According to r²SCAN+rVV10, InSbTe3 (P321) has a calculated band gap E_g of 0.22 eV.
According to HSE06 with spin-orbit coupling, SnLi2GeS4 (Cm) has a calculated band gap E_g of 2.67 eV.
According to HSE06, Al2MgSiO6 (R3) has a calculated band gap E_g of 7.96 eV.
At the r2SCAN level, Li3Ru2IrAl6 intermetallic (P-3m1) shows a calculated band gap E_g of 0.00 eV.
At the HSE06 level, calcium bismuth oxide (Ca4Bi6O13) (Amm2) shows a calculated band gap E_g of 2.97 eV. In experiments on it, the band gap is 2.82 eV (powder, diffuse reflectance).
At the HSE06 level, Gd2TiO5 (C2/c) shows a calculated band gap E_g of 4.64 eV.
At the HSE06 level, silver tantalum fluoride (AgTa2F12) (P-1) shows a calculated band gap E_g of 3.24 eV.
According to r²SCAN+rVV10, Na2Pt2In intermetallic (P-3m1) has a calculated band gap E_g of 0.00 eV.
According to HSEsol, In32Sb2Te15S31 (P1) has a calculated band gap E_g of 1.78 eV.
According to HSE06, niobium tungsten oxide (Nb2W2O11) (C2/m) has a calculated band gap E_g of 3.25 eV.
According to HSE06, barium cerium iridium oxide (Ba3CeIr2O9) (P6_3/mmc) has a calculated band gap E_g of 1.39 eV.
At the HSEsol level, Cd8Mg27PoTe36 (Pm) shows a calculated band gap E_g of 1.75 eV.
At the HSE06 level, lithium magnesium hafnium nitride (Li2MgHf2N4) (Pm) shows a calculated band gap E_g of 2.96 eV.
At the HSE06 level, CuAlSn2P4 (I-4) shows a calculated band gap E_g of 1.47 eV.
At the HSE06 level, RaSc2O4 (P21) shows a calculated band gap E_g of 5.11 eV.
At the optB86b-vdW level, Ga3Te2S (C2/m) shows a calculated band gap E_g of 0.85 eV.